| Crystal | Space group | Case | Method | Remark | Result | experiment |
|---|---|---|---|---|---|---|
| (101)-oriented Ir5CrV4 surface | No. 123 | thickness t = 10.7 Å | HSE | - | D(E) averaged from about 0.2 eV below to about 0.2 eV above E_F 0.580 states/eV per atom | - |
| SrNi2Si | Pmmn | (100) surface, 7.9 Å film | SG4 | doubtful | D(E) averaged from about 0.2 eV below to about 0.2 eV above E_F 0.536 states/eV per atom | - |
| W2B | I4/mcm | Ge substituting for W, 1 in 16 | r²SCAN | - | D(E) averaged from about 0.4 eV below to about 0.4 eV above E_F 0.467 states/eV per atom | - |
| TaCoTe2 | P21/c | - | r²SCAN+D3(BJ) | - | average volume per atom 22.3 Å³ per atom | volume 22.21 Å³/atom (298 K, diffraction) |
| Cu3Si2 | R-3m | neutral Cu vacancy (next to 6 Cu and 6 Si), 35-atom cell, Si-rich | r²SCAN | - | formation energy E_f 0.63 eV | - |
| V3Nb3GeSi2 | No. 189 | - | r²SCAN | - | average volume per atom 15.1 Å³ per atom | - |
| Ti2TaNbN4 | I4/mmm | - | r²SCAN+SOC | - | D(E) averaged from about 0.2 eV below to about 0.2 eV above E_F 0.453 states/eV per atom | - |
| CuPd14Ta | No. 123 | - | AM05 | - | D(E) averaged from about 0.4 eV below to about 0.4 eV above E_F 1.066 states/eV per atom | - |
| (110)-oriented GaCuHfSc surface | No. 216 | thickness t = 4.6 Å | vdW-DF | doubtful: it includes the strain energy of another functional's geometry | surface energy σ 1.42 J/m2 | - |
| Mo3S2Se4 | - | As on the S site (site 2 of 2) in a sheet, As doping level: 25% | SG4 | doubtful | E_vac − E_F 5.09 eV | - |
| FeCoAl12 | Amm2 | neutral Co-on-Al antisite (next to 10 Al and 1 Fe), 28-atom cell | GGA-PBEsol | - | D(E) averaged from about 0.4 eV below to about 0.4 eV above E_F 0.365 states/eV per atom | - |
| (100)-oriented ordered Cd0.6Zn0.4S surface | No. 44 | thickness t = 7.9 Å | DFT-LDA | - | calculated band gap 1.98 eV | - |
| Ti3Cu2 | I4/mmm | (101) surface, 12.0 Å film | HSE | doubtful: it includes the strain energy of another functional's geometry | surface energy σ 2.20 J/m2 | - |
| (100)-oriented Ni2HfB2 surface | No. 139 | thickness t = 8.5 Å | HSEsol | - | D(E) averaged from about 0.2 eV below to about 0.2 eV above E_F 0.499 states/eV per atom | - |
| BiGaO3 | Pmc21 | (010) surface, 11.8 Å film | GGA-PBEsol | - | surface energy σ 1.04 J/m2 | - |
| RbCO2 | Pbam | S substituting for O (site 1 of 2), 1 in 16 | HSE | - | calculated largest spacing between adjacent energy levels near the Fermi level 3.768 eV; calculated HOMO-LUMO gap 3.768 eV | - |